BaRa2PoO6 (R-3, no. 148) by HSE06 → calculated band gap 3.54 eV
BiCa2F7 (Imm2, no. 44) by HSE06 → calculated band gap 6.85 eV
LiRhF4 (C2/m) by r2SCAN+rVV10 → calculated band gap 1.34 eV
Tb2Au3Tl11 (P4/mmm) by r2SCAN (remark: 4f levels left out) → calculated band gap 0.00 eV
Rb7Br9 (Pccm, no. 49) by HSE06 → calculated band gap 3.26 eV
CaTlSiF7 (Cmcm, no. 63) by r2SCAN → calculated band gap 3.23 eV
V2Ta10O7 (Cmmm, no. 65) by PBE → calculated band gap 0.00 eV
InYTe2 (R-3m, no. 166) by HSE06 → calculated band gap 0.48 eV
Pt5Gd (F-43m, no. 216) by r2SCAN → calculated band gap 0.00 eV
BePb3O4 (P-3, no. 147) by HSE06 → calculated band gap 3.36 eV
potassium pentafluoroaluminate (P4/mmm, no. 123) by HSE06 → calculated band gap 8.67 eV
Hf2CdSrO6 (Pmc2_1, no. 26) by HSE06 → calculated band gap 4.57 eV
yttrium oxybromide (P4/nmm, no. 129) by r2SCAN+D3 → calculated band gap 4.97 eV
Te6BrCl2 (C2/m) by r2SCAN+rVV10 → calculated band gap 0.29 eV
HgSrF3 (I4/mmm, no. 139) by r2SCAN → calculated band gap 2.23 eV
Pa3As4 (I-43d, no. 220), treated as non-magnetic by r2SCAN → calculated band gap 0.00 eV
aluminum metaphosphate (R32, no. 155) by DD-r2SCANH → calculated band gap 11.25 eV
IrThSb (F-43m, no. 216) by HSE06 → calculated band gap 1.07 eV
Ge4P3H7 (P1) by HSE06 → calculated band gap 0.92 eV
MgSO3·5H2O (Cm, no. 8) by r2SCAN+rVV10 → calculated band gap 5.13 eV
CdBrCl (P63mc) by HSE06 → calculated band gap 4.20 eV
Bi2FeLu6 (P-62m, no. 189) by r2SCAN → calculated band gap 0.00 eV
magnesium tin nitride (R-3m, no. 166) by r2SCANh → calculated band gap 3.24 eV; vs measured: MgSnN2 (alloy, Fm-3m): band gap 2.3 eV
IrRh2Ti3As3 (P3m1, no. 156) by HSE06 → calculated band gap 1.69 eV
Au2SmGe2 (I4/mmm, no. 139) by PBEsol (remark: 4f levels left out) → calculated band gap 0.00 eV
ThCr2O4 (I4_1/a, no. 88) by HSE06 → calculated band gap 3.33 eV
VTl2LiO4 (I-4, no. 82) by r2SCAN → calculated band gap 3.00 eV
Zn2AgYTe4 (P3m1, no. 156) by HSE06 → calculated band gap 1.52 eV
antiperovskite potassium auride oxide, start: HSE06 by GW (G₀W₀@HSE06) → calculated band gap 2.17 eV
SnZnNaK (Pmmn, no. 59) by HSE06 → calculated band gap 0.34 eV
KBiClF7 (C2/m), start: HSE06 by GW (G₀W₀@HSE06) → calculated band gap 6.80 eV
In2Mg2Se5 (P-3m1, no. 164) by DD-r2SCANH with spin-orbit coupling → calculated band gap 1.76 eV